Calculated properties

2H-tungsten(IV) selenide, +1% isotropic strain within the (0001) plane | GFN1-xTB (tight binding) (remark: without LO-TO splitting) | ω_max(Γ) 307 cm-1; vs observed: unstrained WSe2 (P63/mmc): highest zone-centre phonon 310 cm⁻¹ (resonant Raman scattering)
Ba2ZrTiO6 (space group P4/mmm), +2.4% uniaxial strain along [001] | DFT (PBE) | calculated smallest valence-to-conduction band gap at the same k-point 2.038 eV
In5SbSe9, sheet, on the lattice of Bi5SbSe9 | DFT (PBEsol) | harmonic mean of the directional hole effective masses 0.494 m₀
HfSSe, 2D form, strained +2% along both in-plane axes | DFT (PBEsol) | conduction band minimum below the vacuum level 5.05 eV
hexagonal Nb6AlSiC4 (space group #187) | DFT (r2SCAN) | formation energy from the elements -0.66 eV atom⁻¹
tetragonal zirconium oxide sulfide (space group #129), under uniaxial strain of +3% in the [110] direction, other dimensions fixed | HSE06@PBE | calculated smallest valence-to-conduction band gap at the same k-point 1.937 eV
trigonal Al4HfC4 (space group #164) | SevenNet-l3i5 (machine-learned potential) | stiffness matrix element C44 111.9 GPa | VRH Poisson's ratio 0.224 | longitudinal wave velocity of the polycrystalline aggregate 7.992 km/s | speed of sound (shear waves, polycrystal) 4.766 km/s | elastic Debye temperature θD 689.3 K
monoclinic Ga8Se5S3 (space group #8), -2.4% isotropic strain within the (100) plane | r2SCAN+D3(BJ) | total energy per atom referenced to zero strain 12.31 meV atom⁻¹ | avg. in-plane stress (+ = tension) -3.553 GPa
orthorhombic SnGeSe4 (space group #65) | DFT (PBEsol) | density of electronic states g(E) within roughly 0.2 eV on either side of the Fermi level 0.458 states/eV per atom
Ca4P2O (space group I4/mmm), +2.25% biaxial strain in the (110) plane, other dimensions held | DFT (PBE) | harmonic mean of the directional hole effective masses 0.531 m₀
Re11MnSi4 (space group Amm2) | DFT (PBE) | cell parameter a 14.80 Å | unit-cell parameter b 2.874 Å | cell length c 10.63 Å
cubic Tl3PBr6 (space group #225), at 1 GPa | PET-OMat-S (machine-learned potential) | volume per atom 34.4 Å^3/atom
TaReS3Se (space group P3m1) | PET-OMat-S (machine-learned potential) (remark: doubtful: it includes the strain energy of another functional's geometry) | formation energy from the elements -0.61 eV atom⁻¹
tetragonal Co2ZrSn2 (space group #139) | DFT (PBEsol) | electronic density of states at the Fermi level N(EF) 0.743 states/eV per atom
Co3Ag3In2Bi2 (space group Pmm2) | DFT (PBE) (remark: doubtful: it includes the strain energy of another functional's geometry) | formation energy from the elements 0.27 eV atom⁻¹
Mn2NBr (space group R-3m) | DFT (PBEsol) (remark: not the ground state) | density of electronic states g(E) within roughly 0.2 eV on either side of the Fermi level 0.620 states/eV per atom | Fermi velocity averaged over the Fermi surface 2.606 10⁵ m/s | spin polarization ratio near the Fermi energy -3.47 % | largest single-site spin moment (m_max) 2.579 μ_B